First-principles data

LDA run on tetragonal NbW₂ in I4/mmm finished: cell volume per atom = 15.8 Å³ per atom
r2SCAN run on tetragonal AgTi₃ in I4/mmm finished: cell volume per atom = 16.9 Å³ per atom [lab value: AgTi3 (P4/mmm): volume = 17.31 Å³/atom (diffraction)]
PET-OMAD-S (machine-learned potential) run on trigonal divanadium carbide in P3̄m1 finished: cell volume per atom = 10.6 Å³ per atom [lab value: V2C (Pbcn): volume = 10.99 Å³/atom (diffraction)]
PW91 run on hexagonal lanthanum oxide in P3̄m1 finished: cell volume per atom = 16.7 Å³ per atom [lab value: La2O3 (Ia-3): volume = 18.62 Å³/atom (diffraction)]
PBEsol run on trigonal PtCuAl₂ in P3m1 finished: cell volume per atom = 14.4 Å³ per atom
PBEsol run on cubic BAs in F-43m, +2.4% biaxial strain in the (111) plane finished: cell volume per atom = 14.2 Å³ per atom [lab value: unstrained BAs (F-43m): volume = 13.63 Å³/atom (diffraction)]
PBEsol run on hexagonal lithium borocarbide in P6₃/mmc, 12 GPa finished: cell volume per atom = 6.9 Å³ per atom
rSCAN run on zinc selenide, +2% [001] uniaxial strain finished: cell volume per atom = 22.7 Å³ per atom [lab value: unstrained ZnSe (F-43m): volume = 22.76 Å³/atom (diffraction)]
MS2 run on cubic rubidium sulfide, under biaxial strain of +1.6% in the (001) plane finished: cell volume per atom = 39.6 Å³ per atom [lab value: unstrained Rb2S (Fm-3m): volume = 37.31 Å³/atom (diffraction)]
CHGNet 0.3.0 (machine-learned potential) run on CsCl-type AuZn, 5 GPa finished: cell volume per atom = 15.6 Å³ per atom [lab value: AuZn (Pm-3m) at ambient pressure: volume = 15.58 Å³/atom (diffraction)]
PBEsol run on gallium phosphide finished: cell volume per atom = 20.1 Å³ per atom [lab value: volume = 20.24 Å³/atom (diffraction)]
MACE-MPA-0 (machine-learned potential) run on D022 vanadium trialuminide in I4/mmm, under biaxial strain of +3% in the (001) plane finished: cell volume per atom = 14.9 Å³ per atom